{"formula": "CuH", "sg": "P63mc", "xc": "revPBE+D3", "rigidity modulus μ of the isotropic aggregate [GPa]": 38.1, "E_iso [GPa]": 104, "isotropic Poisson's ratio": 0.370, "stiffness matrix element C11 [GPa]": 185, "stiffness matrix element C12 [GPa]": 111, "stiffness matrix element C13 [GPa]": 107}
{"formula": "C16 CuAl2", "xc": "r2SCAN+rVV10", "rigidity modulus μ of the isotropic aggregate [GPa]": 44.8, "E_iso [GPa]": 119, "isotropic Poisson's ratio": 0.330, "stiffness matrix element C11 [GPa]": 200, "stiffness matrix element C12 [GPa]": 82.6, "stiffness matrix element C13 [GPa]": 68.7, "measured": "shear modulus 41.4 GPa (4.2 K, ultrasonic pulse-echo), Young's modulus 109.9 GPa (theta phase, 4.2 K, pulse-echo-overlap ultrasound), Poisson's ratio 0.34 (4.2 K, ultrasonic pulse-echo)"}
{"formula": "ulexite (NaCaB5O6(OH)6·5H2O)", "xc": "r2SCAN0", "rigidity modulus μ of the isotropic aggregate [GPa]": 18.9, "E_iso [GPa]": 48.9, "isotropic Poisson's ratio": 0.291, "stiffness matrix element C11 [GPa]": 82.2, "stiffness matrix element C12 [GPa]": 18.4, "stiffness matrix element C13 [GPa]": 19.9}
{"formula": "diopside (CaMgSi2O6)", "sg": "C2/c", "xc": "MS2", "rigidity modulus μ of the isotropic aggregate [GPa]": 72.0, "E_iso [GPa]": 179, "isotropic Poisson's ratio": 0.240, "stiffness matrix element C11 [GPa]": 212, "stiffness matrix element C12 [GPa]": 75.3, "stiffness matrix element C13 [GPa]": 60.1, "measured": "shear modulus 67 GPa (clinopyroxene, 298 K), Young's modulus 160.3 GPa (diopside), Poisson's ratio 0.26 (diopside)"}
{"formula": "rocksalt YSb", "xc": "revPBE", "rigidity modulus μ of the isotropic aggregate [GPa]": 34.2, "E_iso [GPa]": 85.6, "isotropic Poisson's ratio": 0.251, "stiffness matrix element C11 [GPa]": 136, "stiffness matrix element C12 [GPa]": 18.0, "stiffness matrix element C13 [GPa]": 18.0}
{"formula": "rocksalt SmTe", "sg": "Fm-3m, #225", "case": "4f electrons treated as valence", "xc": "hybrid DFT (HSE06)", "rigidity modulus μ of the isotropic aggregate [GPa]": 22.9, "E_iso [GPa]": 56.0, "isotropic Poisson's ratio": 0.222, "stiffness matrix element C11 [GPa]": 84.7, "stiffness matrix element C12 [GPa]": 8.0, "stiffness matrix element C13 [GPa]": 8.0}
{"formula": "α-Cr2O3", "xc": "B3LYP", "rigidity modulus μ of the isotropic aggregate [GPa]": 124, "E_iso [GPa]": 313, "isotropic Poisson's ratio": 0.268, "stiffness matrix element C11 [GPa]": 371, "stiffness matrix element C12 [GPa]": 143, "stiffness matrix element C13 [GPa]": 161, "measured": "shear modulus 123.2 GPa (eskolaite, single crystal, 298 K, isotropic average), Young's modulus 314 GPa (experimental value quoted through Pina et al.), Poisson's ratio 0.276 (α-Al2O3 type (trigonal), single crystal, 293 K, Hill average, ultrasonic pulse), C11 374 GPa (single crystal), C12 148 GPa (eskolaite, 298 K), C13 175 GPa (eskolaite, 298 K)"}
{"formula": "PbFCl-type SrClF", "xc": "DFT (PBE)", "rigidity modulus μ of the isotropic aggregate [GPa]": 22.7, "E_iso [GPa]": 58.7, "isotropic Poisson's ratio": 0.292, "stiffness matrix element C11 [GPa]": 81.8, "stiffness matrix element C12 [GPa]": 25.2, "stiffness matrix element C13 [GPa]": 36.6, "measured": "C11 93.8 GPa (ultrasonic and Brillouin scattering), C12 29.6 GPa (ultrasonic and Brillouin scattering)"}
{"formula": "CsSCN", "sg": "Pnma, #62", "xc": "vdW-DF2", "rigidity modulus μ of the isotropic aggregate [GPa]": 5.17, "E_iso [GPa]": 13.9, "isotropic Poisson's ratio": 0.346, "stiffness matrix element C11 [GPa]": 21.7, "stiffness matrix element C12 [GPa]": 8.1, "stiffness matrix element C13 [GPa]": 16.3}
{"formula": "half-Heusler TiCoSb", "sg": "F-43m, #216", "xc": "PBE+D3", "rigidity modulus μ of the isotropic aggregate [GPa]": 83.2, "E_iso [GPa]": 212, "isotropic Poisson's ratio": 0.274, "stiffness matrix element C11 [GPa]": 286, "stiffness matrix element C12 [GPa]": 90.9, "stiffness matrix element C13 [GPa]": 90.9, "measured": "Young's modulus 196 GPa (half-Heusler, polycrystal, spark plasma sintered, PEM)"}
{"formula": "hemimorphite (Zn4Si2O7(OH)2·H2O)", "xc": "RPBE", "rigidity modulus μ of the isotropic aggregate [GPa]": 25.3, "E_iso [GPa]": 68.0, "isotropic Poisson's ratio": 0.342, "stiffness matrix element C11 [GPa]": 99.8, "stiffness matrix element C12 [GPa]": 69.4, "stiffness matrix element C13 [GPa]": 44.3, "measured": "shear modulus 26.5 GPa (hemimorphite, single crystal, 298 K, Hashin-Shtrikman average from single-crystal moduli, Brillouin spectroscopy), Poisson's ratio 0.345 (single crystal, Brillouin scattering)"}
{"formula": "orthorhombic OsB2", "sg": "Pmmn", "xc": "DFT (r2SCAN)", "rigidity modulus μ of the isotropic aggregate [GPa]": 180, "E_iso [GPa]": 456, "isotropic Poisson's ratio": 0.266, "stiffness matrix element C11 [GPa]": 569, "stiffness matrix element C12 [GPa]": 180, "stiffness matrix element C13 [GPa]": 129, "measured": "Young's modulus 410 GPa (polycrystal, nanoindentation)"}